Compound & Symmetry & Case & Method & Remark & Result & measured \\
\hline
Rh4TiAl5 & P4/mmm, no. 123 & - & DFT-r2SCAN & - & electrical resistivity at 300 K 16.1 μΩ cm & - \\
Mg2SnSiAs4 & I-4, no. 82 & - & CAM-B3LYP & - & computed minimum direct energy gap 4.262 eV; Hill shear modulus 34.22 GPa; E_VRH 86.67 GPa; elastic stiffness c11 95.86 GPa; elastic stiffness c12 43.47 GPa; elastic stiffness c13 48.00 GPa & - \\
Hf2ZrSe4S2 & Cm, no. 8 & - & DFT-PBEsol & - & longitudinal sound velocity v_l (polycrystalline) 3.666 km s⁻¹; aggregate shear-wave velocity V_S 2.204 km s⁻¹; θ_D from elastic constants 252.3 K & - \\
LaY2F3At6 & Cm, no. 8 & - & r2SCAN+D3(BJ) & - & E_form -2.62 eV per atom & - \\
NbNi2 & Cmcm, no. 63 & - & LAK & doubtful: it includes the strain energy of another functional's geometry & E_form -0.10 eV per atom & - \\
YTiAg4 & Cmmm, no. 65 & lattice parameters set to YScAg4 values & PBEsol+DMFT & - & maximum long-time d-shell magnetic moment in the paramagnetic phase 0.936 μB; largest instantaneous d-electron local moment 1.852 μB; m*/m_band 1.886 & - \\
Mg2LaYZn4In2 & C222, no. 21 & - & DFT-r2SCAN & - & E_form -0.40 eV per atom & - \\
C6Br4O6Ru2 & C2/m, no. 12 & at 2 gigapascals & PET-OMat-S+D3(BJ) (machine-learned potential) & - & average volume per atom 17.5 Å^3/atom & - \\
RhCo5 & P4/mmm & - & DFT-PBEsol & - & average volume per atom 11.1 Å^3/atom & - \\
La2FeZnO6 & R-3, no. 148 & at 5 gigapascals & DFT-PBEsol & - & total magnetic moment per atom 0.20 μB per atom & - \\
La2ZnPtO6 & R-3, no. 148 & - & PBEsol+U & - & average volume per atom 12.0 Å^3/atom & - \\
BaWSe4 & I41/amd & - & DFT-HSE06 & - & average volume per atom 36.9 Å^3/atom & - \\
Mo2N & R-3m & at 8 GPa & vdW-DF3-opt1 & - & density of electronic states g(E) within roughly 0.2 eV on either side of the Fermi level 0.557 states/eV per atom; mean Fermi speed 4.195 10⁵ m/s & - \\
CaScZn4 & Pmmm, no. 47 & -2% isotropic strain within the (001) plane & PET-MAD-S 1.6 (machine-learned potential) & - & average volume per atom 18.2 Å^3/atom & - \\
Bi4Se4I3Cl & Cm, no. 8 & - & HSE06+D3(BJ) & - & computed band gap 1.84 eV & - \\
PdB & Cmcm & on the lattice of NiB & vdW-DF-cx & - & density of electronic states g(E) within roughly 0.2 eV on either side of the Fermi level 0.219 states/eV per atom; mean Fermi speed 6.800 10⁵ m/s & - \\
Sr2CdO3 & I4/mmm, no. 139 & - & AM05 & - & average volume per atom 15.7 Å^3/atom & - \\
RaPdF6 & R-3m, no. 166 & - & DFT-HSE06 & - & computed band gap 4.36 eV & - \\
B3PAsSb & Cm, no. 8 & - & DFT-HSE06 & - & computed minimum direct energy gap 1.722 eV & - \\
Ba2AuO2Cl & R-3m, no. 166 & - & DSH+SOC & - & computed minimum direct energy gap 4.999 eV & - \\
Pb2Cd2S3Te & Cm, no. 8 & uniaxial ε_[010] = +1.6%, ε_⊥ = 0 & DFT-HSE06 & doubtful: the k-points may have missed a band edge, or a crossing of bands & computed band gap 1.34 eV & - \\
La2Cd4Zn2GaSn & C222, no. 21 & - & HSE03 & - & density of electronic states g(E) within roughly 0.2 eV on either side of the Fermi level 0.321 states/eV per atom & - \\
ZnHfSiO5 & C2/c & - & DFT-HSE06 & - & computed minimum direct energy gap 5.687 eV & - \\
lead dioxide & C2/m, no. 12 & uniaxial ε_[010] = +3%, ε_⊥ = 0 & DFT-PBEsol & without LO-TO splitting & maximum zone-center phonon frequency (no LO-TO splitting) 584 cm^-1 & unstrained PbO2 (P42/mnm): highest zone-centre phonon = 653 cm⁻¹ (Raman) \\